Calculated properties

crystal; symmetry; system; method; remark; result; lab value
Sr2Au2Bi; -; slab model of the (110) surface, about 14 Å thick (on the ordered crystal's own axes), with La for the outermost Sr; DFT (PBEsol); -; "average nearest-neighbour interatomic distance 2.970 Å; vertical distance between the top and bottom atoms 11.46 Å; distance from a substituent to the closest unsubstituted atom of the slab 2.955 Å"; -
MgMnBi2S4Cl2; No. 12; (010) slab, 7.7 Å film; HSE06 hybrid DFT; not the ground state; surface energy γ 0.4 J m⁻²; -
ordered Ge0.6Si0.4; No. 44; Al dopant on a Si site (site 2 of 4), 1 in 20; HSE06 hybrid DFT; -; ΔE_sub 0.6 eV; -
TiNiZnIn; No. 216; (110) slab, 8.7 Å film; MVS; -; electron affinity (EA) 4.6 eV; -
Sc6Zr2Ag; No. 189; (10-10) slab, 14.6 Å film; DFT (PBEsol); -; electron work function 3.7 eV; -
MgZn5SeTe5; No. 1; Ga dopant on a Zn site (site 1 of 5), 1 in 10; DFT (PBEsol); -; ΔE_sub 1.0 eV; -
stannite CZGSe; No. 121; Na dopant on a Ge site, 1 in 4; HSE06 hybrid DFT; -; theoretical largest E_g near the Fermi energy 0.514 eV; undoped Cu2ZnGeSe4 (I-4): band gap 1.38 eV (powder, diffuse reflectance)
Ba3Zn4Ga2; No. 12; -; MACE-MPA-0 (machine-learned potential); -; heat of formation -0.3 eV atom⁻¹; -
Pt2Sn; I4/mmm; (100) surface, 5.9 Å film; r2SCAN meta-GGA; -; "average nearest-neighbour interatomic distance 2.628 Å; height difference between the highest and lowest nuclei in the film 4.383 Å; shortest interatomic distance 2.595 Å"; -
In2GaSb3; Imm2; (010) surface, 20.3 Å film; DFT-LDA; doubtful: the gap is so narrow that the bands may be crossed or inverted; theoretical direct gap E_g,dir 0.110 eV; -
Sc4NS; No. 12; (010) slab, 5.0 Å film; BEEF-vdW; -; electron work function 3.3 eV; -
Mo3Al2C; P4132; Mn substituting for Mo, 1 in 12; PBEsol+DMFT; -; "largest screened d-shell local moment in the paramagnetic phase 2.294 μ_B; largest instantaneous d-electron local moment 2.796 μ_B"; -